Computed values

r2SCAN+rVV10 run on Sm₁₆MoZn₇Sb₃₂ (I-42m) finished: shear modulus = 33 GPa, Young's modulus = 84 GPa
B3LYP run on rutile hafnium oxide (P4₂/mnm) finished: volume = 13 Å³/atom; vs experiment: HfO2 (P21/c): volume = 11.53 Å³/atom (diffraction)
DFT-HSE06 run on ordered Mg₀.₇₅Cd₀.₂₅S (Pm-3m) finished: calculated band gap = 1.5 eV
DFT-r2SCAN run on V₆Fe₇ (R-3m) finished: shear modulus = 89 GPa, Young's modulus = 224 GPa
r2SCAN+rVV10 run on La₂EuO₃ (P-3m1), (10-12) facet finished: work function = 2.6 eV
DFT-r2SCAN run on PtAu₅ (C2/m), (1 1 -2) facet finished: adsorption energy of OH by r2SCAN = 0.87 eV, adsorption energy of OOH by r2SCAN = 4.06 eV, adsorption energy of OH less that of OOH by r2SCAN = -3.187 eV
r2SCAN+rVV10 run on AgPtAsS₂ (Cmc2₁), (1 3 0) facet finished: surface energy = 0.9 J/m2
r2SCAN+rVV10 run on C15 LaOs₂ (Fd-3m) finished: density = 15.14 g/cm³, energy above competing phases = 65 meV/atom, cohesive energy = 7.15 eV/atom, states at Fermi level = 1.06 per eV per atom
a search for other structures (r2SCAN, from learned potentials' guesses) run on TaW₅ (Cmmm) finished: height above the crystal of the lowest other structure that a search finds = 0.0 meV per atom
r2SCAN+U run on strontium manganese pyrophosphate (P2₁/c) finished: formation energy = -2.8 eV/atom
DFT-HSE06 run on MgMnF₆ (R-3) finished: bulk modulus in HSE06 = 26 GPa, shear modulus in HSE06 = 35 GPa, Young's modulus in HSE06 = 72 GPa
r2SCAN+rVV10 run on In₂SiS₃ (P-1), (0 1 0) facet finished: surface energy = 0.2 J/m2
r2SCAN+rVV10 run on Na₂MgPb (P6₃/mmc), (0001) facet finished: surface energy = 0.3 J/m2
DFT-r2SCAN run on InGaSiTeSe (P3m1) finished: net magnetic moment = 0.0 μB/atom
DFT-r2SCAN run on Ca₃Ni₂Sn₃ (Cmcm) finished: net magnetic moment = 0.0 μB/atom
DFT-r2SCAN run on Ag₂SnTe₃ (Cc), (1 1 0) facet finished: surface energy = 0.2 J/m2
DFT-r2SCAN run on strontium lutetium oxide (Pnma), (3 0 2) facet finished: surface energy = 1.3 J/m2
DFT-HSE06 run on zincblende zinc selenide finished: calculated band gap = 2.5 eV; vs experiment: band gap = 2.69 eV (bulk, UV-Vis absorption)
the study of doping limits (r2SCAN, against HSE06's band edges) run on In3GaN4 (Cm) finished: n-type doping limit below the conduction-band bottom = -2.31 eV, p-type doping limit above the valence-band top = 0.49 eV
DFT-r2SCAN run on TaIr₂Zn (I4/mmm) finished: Young's modulus = 298 GPa
r2SCAN+rVV10 run on AgPN2 (I-42d) finished: bulk modulus = 204 GPa
HSEsol run on RuTeSe (P2₁3) finished: formation energy = -0.6 eV/atom
r2SCAN+rVV10 run on Cu₃HgTe₂ (C2/m) finished: density = 7.98 g/cm³, energy above competing phases = 49 meV/atom, cohesive energy = 3.06 eV/atom, states at Fermi level = 0.29 per eV per atom
r2SCAN+rVV10 run on Pd₆Se (Pnma), (1 0 1) facet finished: surface energy = 1.4 J/m2